Calculated properties

When RuScGe [P-62m, No. 189] (biaxial ε∥ = -1.2%, (0001) plane) is calculated with LAK, the mean atomic volume is 17 Å3/atom.
When Co13Fe4Nd2 [R3m, No. 160] is calculated with PBE, the mean atomic volume is 13 Å3/atom.
When Al4GaP5 [I-4m2, No. 119] (biaxial ε∥ = -1%, (001) plane) is calculated with PBE, the mean atomic volume is 21 Å3/atom.
When AgW3 [R-3m, No. 166] is calculated with EAM (force field), the mean atomic volume is 17 Å3/atom.
We ran PBEsol+D3(BJ) on Sn2CO6 [C222] and found that its mean atomic volume is 16 Å3/atom.
When In2TeSe [R3m, No. 160] (at p = 2 GPa) is calculated with LDA, the mean atomic volume is 29 Å3/atom.
As measured, unstrained Ga4SnSe7 (Pc) has a volume of 26.25 Å³/atom (293 K, diffraction). We ran PET-OMAD-S (machine-learned potential) on Ga4SnSe7 [Pc, No. 7] (+1% uniaxial strain parallel to [001]) and found that its mean atomic volume is 26 Å3/atom.
We ran EAM (force field) on Ni5PtFe4 [P2/m, No. 10] and found that its mean atomic volume is 11 Å3/atom.
When TiN (Fm-3m) at ambient pressure is measured, the volume is 9.49 Å³/atom (diffraction). When osbornite (titanium nitride) (at p = 3 GPa) is calculated with GFN1-xTB (tight binding), the mean atomic volume is 9 Å3/atom.
When Bi2AgLiO6 [R32, No. 155] is calculated with PBEsol, the mean atomic volume is 13 Å3/atom.
In experiments on SnSe2 (P-3m1), the volume is 25.73 Å³/atom (diffraction). We ran r²SCAN+rVV10 on CdI2-type tin diselenide and found that its mean atomic volume is 26 Å3/atom.
When unstrained Ca3SiO (Pnma) is measured, the volume is 20.98 Å³/atom (diffraction). We ran PET-OMAD-S (machine-learned potential) on Ca3SiO [Imma, No. 74] (biaxial ε∥ = -1%, (001) plane) and found that its mean atomic volume is 20 Å3/atom.
We ran PBE+D3(BJ) on SnSSe [P6_3mc, No. 186] and found that its mean atomic volume is 23 Å3/atom.
We ran PBEsol on Co2SeS [P-6m2, No. 187] and found that its mean atomic volume is 13 Å3/atom.
We ran PET-MAD-S 1.6 (machine-learned potential) on TiHfS4 [P-4m2, No. 115] (at p = 12 GPa) and found that its mean atomic volume is 18 Å3/atom.
When Mo2Fe [P-3m1, No. 164] (P-3m1 ordering, 50% unlike pairs) is calculated with vdW-DF-cx, the mean atomic volume is 14 Å3/atom.
We ran r2SCAN on InKLi2F6 [Fm-3m, No. 225] and found that its mean atomic volume is 18 Å3/atom.
When Al6GaN7 [R3m, No. 160] (at p = 5 GPa) is calculated with PBE+D3, the mean atomic volume is 10 Å3/atom.
We ran PBE on WVN2 [Pmm2, No. 25] and found that its mean atomic volume is 9 Å3/atom.
We ran PBEsol on HfZr2NbO8 [P-4m2] and found that its mean atomic volume is 11 Å3/atom.
We ran PBEsol on TaNb3As2Sb2 [Cm] and found that its mean atomic volume is 19 Å3/atom.
We ran SevenNet-l3i5 (machine-learned potential) on In2GaYN4 [Pm] and found that its mean atomic volume is 15 Å3/atom.
When Al2Ga2SiO8 [C2/m, No. 12] is calculated with PBEsol, the mean atomic volume is 10 Å3/atom.
Measurements on Ni2Si (P63/mmc) at ambient pressure find a volume of 10.22 Å³/atom (diffraction). When theta-dinickel silicide (at p = 6 GPa) is calculated with PBE, the mean atomic volume is 11 Å3/atom.